Calculated properties

Within HSE06, Cs2K2BeSb2 (R-3m, No. 166) is found to have a calculated band gap of 1.44 eV.

Measurements on Se (R-3) find a band gap of 1.9 eV (rhombohedral (Se6 rings)). Within r2SCANh, Se (R-3) is found to have a calculated band gap of 1.92 eV.

CaF2-type NiSi2 (+1% strain applied along the [110] axis) was studied in PBEsol+DMFT, where its calculated band gap equals 0.00 eV.

Within PBEsol, YGa2Ge2 (P-3m1, No. 164) (lattice parameters set to YAl2Ge2 values) is found to have a calculated band gap of 0.00 eV.

CdHgSTe (R3m, No. 160) ((10-10) plane strained biaxially by -2.4%) was studied in HISS, where its calculated band gap equals 0.19 eV.

SrNiF6 (R-3m) (-3% biaxial strain in the (11-20) plane) was studied in PBEsol, where its calculated band gap equals 1.32 eV.

Experimentally, unstrained YTaO4 (C2/c) has an optical gap of 5.0 eV (single crystal, absorption edge from Tauc plots of polarized transmittance). M-YTaO4 (+1% strain applied along the [100] axis) was studied in HSE06, where its calculated band gap equals 5.77 eV.

In the lab, unstrained AlP (F-43m) shows a band gap of 2.45 eV (300 K, indirect). Within PBEsol, B3 AlP (+2.4% strain applied along the [111] axis) is found to have a calculated band gap of 1.37 eV.

Sr2Ir3Rh (R-3m, No. 166) was studied in vdW-DF-cx, where its calculated band gap equals 0.00 eV.

Within PBEsol, MoN2 (Fd-3m, No. 227) is found to have a calculated band gap of 0.21 eV.

Ti2SSeTe2 (P3m1, No. 156) was studied in HISS, where its calculated band gap equals 0.00 eV.

Ti2CoPtNi2Zn2 (C222, No. 21) was studied in HSE06, where its calculated band gap equals 0.00 eV.

In experiments on unstrained CuInS2 (phase not stated), the band gap is 1.45 eV (photocathode material). CuAu-ordered CuInS2 (P-4m2) (+3% biaxial strain in the (100) plane) was studied in TPSSh, where its calculated band gap equals 0.59 eV.

Ca3Mg2Cu2As4 (P-3m1, No. 164) was studied in HLE17, where its calculated band gap equals 0.79 eV.

Within rVV10, ScZrBi (P4/nmm) is found to have a calculated band gap of 0.00 eV.

AlB4N5 (R3m, No. 160) (at 20 GPa) was studied in HSE06, where its calculated band gap equals 4.07 eV.

CuYGeS4 (I-4) was studied in DD-RSH-CAM, where its calculated band gap equals 2.30 eV.

TiSi4C5 (I-4) was studied in revTPSS, where its calculated band gap equals 1.75 eV.

Within HSE06, Cs2PdS2 (Immm, No. 71) is found to have a calculated band gap of 2.23 eV.

Sr2CdPSb (Cmc21, No. 36) was studied in PBEsol, where its calculated band gap equals 0.40 eV.

ZnRuGa (Pmmm) (on the lattice of MgRuGa) was studied in PBEsol+DMFT, where its calculated band gap equals 0.00 eV.

Li4OI2 (I4/mmm, No. 139) (lattice parameters set to Li4OBr2 values) was studied in HSE06, where its calculated band gap equals 5.41 eV.

Within HSE06, Li3RhO4 (Cmmm, No. 65) (+2% biaxial strain parallel to (010), zero out-of-plane strain) is found to have a calculated band gap of 2.21 eV.

BaCaCdSb2 (Cmc21) was studied in LDA, where its calculated band gap equals 0.27 eV.